First-principles data

Within r2SCAN+rVV10, CdZnSi2As4 (I-4) is found to have a heat of formation of -0.22 eV atom⁻¹.
Nb5SiAs2 (I4/mcm) was studied in r²SCAN, where its magnetic moment equals 0.00 μ_B/atom.
CdInPS (R3m, rhombohedral) was studied in r2SCAN+rVV10, where its heat of formation equals -0.56 eV atom⁻¹.
Os₂B (P6₃/mmc, hexagonal) was studied in GGA-PBEsol, where its magnetic moment equals 0.00 μ_B/atom.
ScSbO₄ (Cmmm, orthorhombic) was studied in r²SCAN, where its volumetric mass density equals 5.38 g/cm³ and its atomisation energy per atom equals 5.54 eV atom⁻¹.
The (010) surface plane of LaDyTi₂O₅S₂ (Cmmm, orthorhombic) was studied in r²SCAN (remark: 4f levels left out), where its IP equals 6.61 eV.
LiMgB3 (R-3m) was studied in r²SCAN, where its volumetric mass density equals 2.00 g/cm³, its ΔE vs. competing phases equals 42 meV atom⁻¹, its atomisation energy per atom equals 4.55 eV atom⁻¹ and its density of states at the Fermi level equals 0.21 per eV per atom.
Within HSE06, Be2Ga4Sn2SiO14 (P1) is found to have a magnetic moment of 0.00 μ_B/atom.
HgCdTe₂ (P-4m2, tetragonal) (temperature: 300) was studied in Boltzmann equation in PET-MAD, on a structure that the potential relaxed and DFT didn't, where its proportion of lattice thermal conductivity due to interband phonon tunnelling at 300 K (Boltzmann transport, machine-learned interatomic potential) equals 5.42 %, its Γ_4ph/Γ_total of heat-carrying modes (300 K, BTE, ML potential) equals 43.5 %, its phonon mean free path at 50% cumulative lattice thermal conductivity at 300 K (BTE, machine-learning potential) equals 24.6 nm, its a-axis lattice thermal conductivity at 300 K (BTE, machine-learned potential) equals 1.24 W m-1 K-1, its MLIP-based phonon thermal conductivity in the b direction at 300 K from Boltzmann transport theory equals 1.24 W m-1 K-1 and its κ_ph ∥ c (300 K, BTE, ML potential) equals 1.02 W m-1 K-1.
HfMo₂N₄ (Pnnm, orthorhombic) was studied in r²SCAN, where its volume per atom equals 11.2 Å^3/atom.
Within r²SCAN, the (21-30) surface plane of Sc₂SiBSe (P6₃/mmc, hexagonal) is found to have an E_vac − E_F of 3.94 eV.
LiNi₆O₇ (R-3, rhombohedral) (double counting: following, bands: r2scan, kelvin: 600) was studied in r2SCAN+DMFT at 600 K, where its resistivity change with the assumed scattering rate scaled by 0.1 equals 7 % and its κ_e(600 K) from paramagnetic DMFT equals 2.5 W m-1 K-1.
diboron tetrafluoride (B₂F₄) (P2₁/c, monoclinic) was studied in HSE06, where its calculated band-gap energy equals 6.76 eV.
Within r²SCAN, the (11-21) surface of Sr3PbO (P63/mmc) (remark: may be polar) is found to have a surface energy γ of 0.79 J/m^2.
Tl₂HfF₆ (P-3m1, trigonal) was studied in r2SCAN+rVV10, where its volume per atom equals 16.6 Å^3/atom.
Within r2SCAN+rVV10, Zn₂AsN₃ (Cmc2₁, orthorhombic) is found to have a magnetic moment of 0.00 μ_B/atom.
Within r²SCAN, SmTiN₂ (Pmmn, orthorhombic) is found to have an elastic shear modulus of 105 GPa and an E-modulus of 266 GPa.
ZrNb₂C₃ (I4/mmm, tetragonal) was studied in r²SCAN, where its volume per atom equals 11.8 Å^3/atom.
Within r²SCAN, Cs₄ZnGa₂SnTe₈ (Cc, monoclinic) is found to have a volume per atom of 41.3 Å^3/atom.
Within r2SCAN+U, VB₂O₅ (C2, monoclinic) is found to have a bulk modulus B_0 of 80 GPa.
Within r2SCAN+rVV10, CaPb4Te5 (I4/m) is found to have a volume per atom of 33.9 Å^3/atom.
GaP2 (Cmc21) was studied in r²SCAN, where its heat of formation equals -0.23 eV atom⁻¹.
Sc₃MgZr₄VTc₁₅ (P3m1, trigonal) was studied in GGA-PBEsol, where its magnetic moment equals 0.00 μ_B/atom.
Within HSE06 with spin-orbit coupling where it matters, spinel cadmium aluminate (Fd-3m, cubic) is found to have an effective mass of electrons of 0.35 mₑ.
Within r2SCAN+rVV10, KHg₂NbMo₂Te₃Se₃ (P31m, trigonal) is found to have a volume per atom of 24.9 Å^3/atom.
Li₆C₃Cl₂ (P2₁/c, monoclinic) was studied in Slack's formula on r2SCAN's elastic constants, where its lattice thermal conductivity estimated with the Slack equation at 300 K equals 2.2 W m-1 K-1.
Sc₂Nb₃Cu (P4/mmm, tetragonal) was studied in r²SCAN, where its heat of formation equals 0.00 eV atom⁻¹.
WC-type vanadium nitride (P-6m2, hexagonal) was studied in r²SCAN, where its volume per atom equals 8.5 Å^3/atom. Measurements on VN (Fm-3m) find a volume of 8.79 Å³/atom (diffraction).
YbCuZn₂ (Cmcm, orthorhombic) was studied in r²SCAN, where its heat of formation equals -0.30 eV atom⁻¹.
Within r2SCAN+U, Li₂CoFeO₄ (P2/m, monoclinic) is found to have a heat of formation of -1.79 eV atom⁻¹.
Within r²SCAN, MgNiGa₂Al₁₁ (I4mm, tetragonal) is found to have a magnetic moment of 0.00 μ_B/atom.
Within r2SCAN+U, lithium orthovanadate (Li₃VO₄) (I-42m, tetragonal) is found to have a volumetric mass density of 2.69 g/cm³.